Simulation summary

Within DFT-r2SCAN, YRuIr (Imma) (-1.2% biaxial strain in the (001) plane) is found to have a d<sub>max</sub> from Ru to its first coordination shell of 2.680 Å and a (001) out-of-plane strain of 1.627 %. Within BEEF-vdW, Ta<sub>3</sub>NbFe<sub>4</sub>Co<sub>4</sub>Ga<sub>4</sub> (P-43m) (at 2 GPa) is found to have a density of states within about 0.4 eV of the Fermi energy of 0.556 states/eV per atom, a spin polarisation near the Fermi level of 64.63 % and a max. atomic spin moment m<sub>s</sub> of 0.592 μ_B. Te<sub>3</sub>Se<sub>4</sub> (C2/m) (at 1.5 GPa) was studied in vdW-DF3-opt2, where its volume equals 28.4 Å³/atom. Within MACE-MPA-0 (machine-learned potential), TiMnCo<sub>2</sub> (P4/mmm) (remark: without LO-TO splitting) is found to have a highest optical phonon frequency at Γ of 267 1/cm. Within DFT-HSE06, Sn2SeSO10 (#5) (at 1.5 GPa) is found to have a calculated minimum direct band gap of 4.387 eV. Within PBEsol+DMFT, Cr3Se4 (P-1) (+1.5% biaxial strain in the (001) plane) is found to have a largest persistent d-electron local moment in the paramagnet of 3.381 μ_B and an instantaneous d-shell moment (maximum over sites) of 3.608 μ_B. Within DFT-PBEsol, Mn<sub>2</sub>FePtCo<sub>2</sub> (P4mm) is found to have a magnetic moment of 2.16 μ_B/atom. Within CHGNet 0.3.0 (machine-learned potential), Sr<sub>4</sub>Ag<sub>3</sub>Sn (Pmm2) (+2% biaxial strain in the (001) plane) is found to have a volume of 34.0 Å³/atom. Within B1WC, Ba<sub>2</sub>Sr<sub>2</sub>Se<sub>3</sub>Te (I4/mmm) (at 4 GPa) is found to have a calculated band gap of 2.45 eV. Within HLE17, Sr<sub>3</sub>TiSnO<sub>7</sub> (I4mm) is found to have a calculated minimum direct band gap of 2.433 eV. Heusler MnCo<sub>2</sub>Si (Fm-3m) (+2.4% biaxial strain in the (001) plane, other dimensions held) was studied in TM, where its magnetic moment equals 1.25 μ_B/atom. Experimentally, unstrained MnCo2Si (Heusler L2_1, Fm-3m) has a saturation moment per atom of 1.25 μB (low temperature magnetometry). Li<sub>9</sub>BiSb<sub>2</sub> (Immm) (+1.5% biaxial strain in the (001) plane) was studied in DFT-PBEsol, where its calculated band gap equals 0.52 eV. Within sX-LDA, CaMg2CdTe3Se (P1) is found to have a calculated band gap of 1.32 eV. AgCNSe (Pnnm) was studied in DFT-PBEsol, where its CBM effective mass equals 0.44 mₑ. Within DFT-PBEsol, AuIn2Bi (R3m) is found to have a density of states within about 0.2 eV of the Fermi energy of 0.437 states/eV per atom and a mean magnitude of the group velocity on the Fermi surface of 8.587 10⁵ m/s. TaWHf<sub>2</sub>C<sub>4</sub> (C2/m) was studied in DFT-PBEsol, where its B<sub>0</sub> equals 309 GPa. Within DFT-r2SCAN, Ga<sub>2</sub>AlAs<sub>3</sub> (Cmc2<sub>1</sub>) (-1.5% uniaxial strain along [100], other dimensions held) is found to have a strain energy of 2.431 meV/atom and a σ<sub>uniaxial</sub> (tensile > 0) of -2.200 GPa. BiTiF<sub>6</sub> (R-3) was studied in DFT-HSE06, where its magnetic moment equals 0.12 μ_B/atom. Cu2RhCl6 (#148) was studied in rVV10, where its density of states within about 0.2 eV of the Fermi energy equals 1.022 states/eV per atom, its spin polarisation near the Fermi level equals -49.17 % and its max. atomic spin moment m<sub>s</sub> equals 0.214 μ_B. Within SG4, Ag<sub>3</sub>AsSe<sub>4</sub> (P-43m) is found to have a volume of 25.3 Å³/atom. GeSb6S10 (R-3m) was studied in r²SCAN+rVV10, where its unit cell dimension a equals 3.877 Å, its c-axis lattice parameter equals 93.02 Å, its theoretical density equals 4.623 g cm⁻³, its mean distance to the closest neighbouring atom equals 2.692 Å, its shortest center-to-vertex distance in the Ge coordination polyhedron equals 2.705 Å and its d<sub>max</sub> from Ge to its first coordination shell equals 2.705 Å. RuGaCl6 (R-3) (-3% biaxial strain in the (0001) plane) was studied in DFT-HSE06, where its magnetic moment equals 0.12 μ_B/atom. Within DFT-r2SCAN, IrNiSi (P4/nmm) (at 3 GPa) is found to have a density of states within about 0.2 eV of the Fermi energy of 0.755 states/eV per atom. Within SCAN, TiNbSe2Te2 (P3m1) is found to have a density of states within about 0.2 eV of the Fermi energy of 0.573 states/eV per atom. GeBi<sub>4</sub>S<sub>7</sub> (Cm) was studied in AK13, where its calculated minimum direct band gap equals 1.578 eV. monoclinic Ba<sub>2</sub>BiTaO<sub>6</sub> (-4.5% uniaxial strain along [010], other dimensions held) was studied in PBE0, where its calculated band gap equals 3.92 eV. Measurements on Ba2BiTaO6 (R-3) find a band gap of 3.2 eV (film, 40 nm, optical absorption). Cs2AgGeBr5Cl (I4mm) was studied in DFT (LDA), where its density of states within about 0.2 eV of the Fermi energy equals 0.113 states/eV per atom. Within DFT-PBEsol, InS (Pnnm) (+1.5% shear strain between [010] and [001]) is found to have a calculated minimum direct band gap of 1.474 eV. When unstrained InS (orthorhombic, Pnnm) is measured, the smallest direct gap is 2.58 eV (single crystal, 10 K, optical absorption). Within DFT (LDA), Sc<sub>2</sub>TiZnN (P4/mmm) is found to have a formation energy of -1.11 eV/atom. WCuNi<sub>6</sub> (P4/mmm) was studied in DFT-r2SCAN, where its volume equals 11.1 Å³/atom. SnSb<sub>2</sub>Se<sub>2</sub>Te<sub>2</sub> (I-4m2) was studied in DFT-r2SCAN, where its volume equals 30.2 Å³/atom. CrPt<sub>4</sub>Ni<sub>3</sub> (I4/mmm) (-1.2% uniaxial strain along [001]) was studied in TM, where its magnetic moment equals 0.58 μ_B/atom.